Simulation summary

DFT-PBEsol gives Au2SrSnCl6 (R-3) a mean electronic relative permittivity of 4.186 and a long-wavelength refractive index (mean over directions) of 2.046. DFT (r2SCAN) gives K3Na6AsP2 (Immm) a mean electronic relative permittivity of 5.994 and a long-wavelength refractive index (mean over directions) of 2.448. r²SCAN+D3(BJ) gives ScZn2SbSO5 (P1) a mean electronic relative permittivity of 4.962 and a long-wavelength refractive index (mean over directions) of 2.228. DFT-PBEsol predicts that BaSrTiTe4 (P21/m) (remark: doubtful) has a mean electronic relative permittivity of 8.812 and a long-wavelength refractive index (mean over directions) of 2.969. PBEsol+D3(BJ) gives SrCa2As2 (P-3m1) (ε_biax = -1.2% in the (0001) plane) a mean electronic relative permittivity of 7.391, a long-wavelength refractive index (mean over directions) of 2.719 and a birefringence (extraordinary less ordinary index) of 0.093. r²SCAN+D3(BJ)-ATM predicts that Sb2O5 (Fdd2) (+2% biaxial strain parallel to (001), zero out-of-plane strain) has a mean electronic relative permittivity of 3.978 and a long-wavelength refractive index (mean over directions) of 1.994. When unstrained Sb2O5 (C2/c) is measured, the refractive index is 2 (at 589 nm). DFT (LDA) gives Cs5AuO2Se (P4/mmm) (remark: doubtful) a mean electronic relative permittivity of 3.893 and a long-wavelength refractive index (mean over directions) of 1.973. DFT-PBEsol gives Ag2Al2SSe3 (C2) (+3.6% strain along the [100] axis, no transverse cell relaxation) (remark: doubtful) a mean electronic relative permittivity of 7.091 and a long-wavelength refractive index (mean over directions) of 2.663. DFT (LDA) predicts that cubic diamond (C) has a mean electronic relative permittivity of 5.766, a long-wavelength refractive index (mean over directions) of 2.401 and a birefringence (extraordinary less ordinary index) of 0.000. In the lab, C (Fd-3m) shows an electronic permittivity of 5.7 and a refractive index of 2.417 (diamond, white light). In the lab, C (graphite, P63/mmc) shows a size of the birefringence of 0.5 (single crystal). r²SCAN+D3(BJ)-ATM gives RbGeSbBr6 (P312) (-1% [0001] uniaxial strain) a mean electronic relative permittivity of 3.825 and a long-wavelength refractive index (mean over directions) of 1.956. r²SCAN+D3(BJ)-ATM gives Cs2SeF2Br3Cl (Fmm2) a mean electronic relative permittivity of 3.300 and a long-wavelength refractive index (mean over directions) of 1.817. DFT-PBEsol gives LiIBr2 (P63/mmc) (remark: doubtful) a mean electronic relative permittivity of 5.118 and a long-wavelength refractive index (mean over directions) of 2.262. DFT (LDA) gives BaMg2O3 (Immm) a mean electronic relative permittivity of 3.840 and a long-wavelength refractive index (mean over directions) of 1.960. AM05 predicts that BaO3 (Aea2) has a mean electronic relative permittivity of 3.165 and a long-wavelength refractive index (mean over directions) of 1.779. PBEsol+D3(BJ) predicts that Na6OTe2 (P-3m1) has a mean electronic relative permittivity of 5.082, a long-wavelength refractive index (mean over directions) of 2.254 and a birefringence (extraordinary less ordinary index) of 0.045. r²SCAN+D3(BJ)-ATM gives InGa2P3 (Cc) a mean electronic relative permittivity of 9.559 and a long-wavelength refractive index (mean over directions) of 3.092. DFT-PBEsol predicts that Mg2Zn2Se3Te (Cm) (remark: doubtful) has a mean electronic relative permittivity of 9.334 and a long-wavelength refractive index (mean over directions) of 3.055. DFT-PBEsol predicts that CsRbLi2BrCl3 (Cm) has a mean electronic relative permittivity of 2.651 and a long-wavelength refractive index (mean over directions) of 1.628. r²SCAN+D3(BJ) gives Ag2ScBO4 (I-4) (+3.6% shear strain between [100] and [001]) a mean electronic relative permittivity of 4.600 and a long-wavelength refractive index (mean over directions) of 2.145. DFT-PBEsol predicts that Mg2Sn2Se3Te (Cm) (ε_biax = -1% in the (100) plane) (remark: doubtful) has a mean electronic relative permittivity of 18.76 and a long-wavelength refractive index (mean over directions) of 4.331. DFT (r2SCAN) predicts that AuScO2 (R-3m) has a mean electronic relative permittivity of 6.625 and a long-wavelength refractive index (mean over directions) of 2.574. DFT (r2SCAN) gives Ga2AlBP4 (R3m) (ε_biax = -2.25% in the (11-20) plane) (remark: doubtful) a mean electronic relative permittivity of 9.068 and a long-wavelength refractive index (mean over directions) of 3.011. r²SCAN+D3(BJ)-ATM predicts that CsBrF2 (Pnnm) has a mean electronic relative permittivity of 2.308 and a long-wavelength refractive index (mean over directions) of 1.519. DFT-PBEsol gives KRbLiVTe4 (I-4) (remark: doubtful) a mean electronic relative permittivity of 8.180 and a long-wavelength refractive index (mean over directions) of 2.860.